Calculated properties

HfTa2CN2 (space group No. 156)
functional: PBEsol
density of electronic states g(E) within roughly 0.2 eV on either side of the Fermi level: 0.363 states/eV per atom
Voigt–Reuss–Hill shear modulus: 173.7 GPa
Young's modulus (Voigt–Reuss–Hill average): 441.4 GPa
elastic stiffness c11: 540.0 GPa
elastic stiffness c12: 178.5 GPa
elastic stiffness c13: 242.8 GPa

rock-salt CdS
functional: PBEsol
θD from elastic constants: 309.1 K
experiment: CdS (wurtzite, P63mc): Debye temperature = 220 K

half-Heusler TiNiGe, at a pressure of 12 GPa
functional: r2SCAN
mh* (harmonic average over directions): 0.787 m_e

Li6BiSb (space group Pmmn), 2 + 2 superlattice
functional: PBEsol
bulk modulus B: 32 GPa

chalcopyrite CuInTe2, at a pressure of 1.5 GPa
functional: PET-OMAD-S (machine-learned potential)
remark: without LO-TO splitting
top zone-centre optical mode: 196 1/cm

Ti2Cd (space group No. 139)
functional: PBEsol
volume per atom: 17.6 A^3/atom
experiment: volume = 18.36 Å³/atom (diffraction)

InAl2P2N (space group No. 119)
functional: LDA
volume per atom: 17.2 A^3/atom

InBPSb (space group R3m), +3% biaxial strain in the (0001) plane
functional: PBEsol
out-of-plane strain ε⊥ for the (0001) orientation: -1.143 %